We ran r2SCAN on a (100)-oriented surface of ordered Ga0.4Al0.6P (C2) (t_film = 12.9 Å) and found that its ionization energy is 5.3 eV.
We ran SCAN+rVV10 on a slab cut parallel to the (001) plane of SrPd5Bi2 (roughly 12 angstroms thick, using the ordered phase's crystallographic axes) and found that its density of states within about 0.2 eV of the Fermi level is 0.654 states/eV per atom.
We ran r2SCAN on MgScGa (P31m) and found that its lattice constant a is 6.985 Å and its lattice constant c is 4.236 Å.
When a two-dimensional crystal of SbSeCl (R-3m) (5L) is calculated with r²SCAN+D4, the cleavage energy is 0.2 J/m².
When Sn on the Si site (site 2 of 2) in WTiSi2C4 (P3m1) (25% Sn-doped) is calculated with LAK, the density of states within about 0.4 eV of the Fermi level is 0.277 states/eV per atom.
When Sr2SnPbH12 (R-3) is calculated with r2SCAN, the median energy of the optical transitions is 5.497 eV and the energy of mixing from SrPbH6 and SrSnH6 in the R-3 structure is 1.084 meV/atom.
We ran HSE06 on a (010)-oriented surface of ordered Mg0.4Zn0.6S0.2Se0.8 (Imm2) (t_film = 8.1 Å) and found that its calculated band gap is 3.1 eV.
We ran OFR2 on vanadium on the Ti site in MgAgAs-type TiPtGe (site fraction 1/8) and found that its net spin moment of the cell is 1 μB and its largest spin moment on one atom is 1.248 μB.
When SrSeO3 (P21/m) is calculated with r2SCAN, the shortest distance between two atoms is 1.706 Å.
We ran r2SCAN on YNi2Sb2 (P4/nmm) and found that its calculated band gap is 0.0 eV.
When Ir7Ga (Fm-3m) is calculated with optB88-vdW, the density of states within about 0.4 eV of the Fermi level is 0.842 states/eV per atom.
When the (11-20) surface of PrAlO3 (R-3c) (5.3 Å film) is calculated with r2SCAN, the electron affinity is 3.3 eV.
When Ag on the Cu site in Ca4Cu (P-1) (site fraction 1/6) is calculated with PBEsol, the density of states within about 0.4 eV of the Fermi level is 1.006 states/eV per atom.
We ran r²SCAN+rVV10 on Zn on the In site (6-fold site) in Ba2In2O5 (Ima2) (site fraction 1/8) and found that its substitution energy is 2.3 eV.
When Ag on the Pt site (next to 8 Al, 1 Cu, 4 Ni and 1 Pt) in Pt2Ni3CuAl6 (Cm) (site fraction 1/6) is calculated with SevenNet-0 (machine-learned potential), the substitution energy is 2.0 eV.
We ran r2SCAN on a neutral Zn antisite on the S site in ordered ZnS0.25Se0.5Te0.25 (I-4) (32-atom host supercell) (remark: doubtful: the moment doesn't fit the electron count, so bands are partly filled on this k-mesh) and found that its net spin moment of the cell is 0.807 μB and its largest spin moment on one atom is 0.099 μB.
We ran r2SCAN on a neutral Cd vacancy in CdHg2S3 (I-4m2) (30-atom cell) (remark: doubtful: the moment doesn't fit the electron count, so bands are partly filled on this k-mesh) and found that its net spin moment of the cell is 0.820 μB and its largest spin moment on one atom is 0.065 μB.
We ran PBEsol on Co on the Fe site in Nb6FeSn (Pm-3) (site fraction 1/4) and found that its substitution energy is 0.0 eV.
When a (100)-oriented surface of Sc4Ru3Fe (I4/mmm) (t_film = 8.9 Å) is calculated with r2SCAN, the mean distance to the nearest neighbour is 2.654 Å, the distance between the film's outermost nuclei is 6.994 Å and the shortest distance between two atoms is 2.590 Å.
We ran OFR2 on Zr on the Ti site in TiNb2C2 (C2/c) (site fraction 1/6) and found that its density of states within about 0.4 eV of the Fermi level is 0.511 states/eV per atom.
We ran LDA on a two-dimensional crystal of W2ReS3Se3 (Cm) (layer number N = 1) and found that its density of states within about 0.2 eV of the Fermi level is 0.526 states/eV per atom.
When the (001) surface of Ti4Nb2Mo (P-1) (6.0 Å film) is calculated with HLE17, the work function is 4.0 eV.
When a (110)-oriented surface of ordered W0.1Mo0.9 (P4/mmm) (t_film = 8.9 Å) is calculated with PBEsol, the surface energy is 3.2 J/m².
When FrNa2Bi (Pmmn) is calculated with MS-B86bl (remark: doubtful: it includes the strain energy of another functional's geometry), the formation energy is -0.3 eV per atom.
We ran OFR2 on L12 MnPt3 (Pm-3m) and found that its density of states within about 0.4 eV of the Fermi level is 0.775 states/eV per atom, its spin polarisation near the Fermi level is 27.41 % and its largest spin moment on one atom is 3.864 μB. In the lab, MnPt3 (Pm-3m) shows an ordered moment of 3.6 μB (for Mn).
We ran HISS+SOC on a (11-20)-oriented surface of KIrS2 (R3m) (t_film = 9.2 Å) and found that its calculated smallest direct gap is 1.787 eV.
When LaNiCuAl2 (P4/nmm) is calculated with optB86b-vdW (remark: doubtful: it includes the strain energy of another functional's geometry), the formation energy is -0.5 eV per atom.
We ran PBEsol on Rh on the Pt site in Pt2CuAl (P4/mmm) (site fraction 1/16) and found that its substitution energy is 0.4 eV.
When N on the O site (site 1 of 3) in SrAl2O4 (Ama2) (3.12% N-doped) is calculated with HSE06, the calculated widest gap near the Fermi level is 2.591 eV, the calculated gap between filled and empty levels is 2.591 eV, the net spin moment of the cell is 1 μB and the largest spin moment on one atom is 0.622 μB. In experiments on undoped SrAl2O4 (P21), the optical gap is 6.5 eV (onset of fundamental absorption in VUV spectra).
When a (100)-oriented surface of NbRu5 (Cmmm) (t_film = 7.6 Å) is calculated with PBEsol, the surface energy is 3.3 J/m².
When Si on the C site (site 1 of 2) in Zr5C4O (C2/m) (site fraction 1/12) is calculated with optB86b-vdW, the density of states within about 0.4 eV of the Fermi level is 0.301 states/eV per atom.
When a (100)-oriented surface of Cd5OS4 (I-4m2) (t_film = 6.1 Å) is calculated with PBEsol (remark: doubtful: the cells may differ in a second way, such as a distortion that only some of them made, so their differences needn't come from the stated change), the calculated smallest direct gap is 1.034 eV.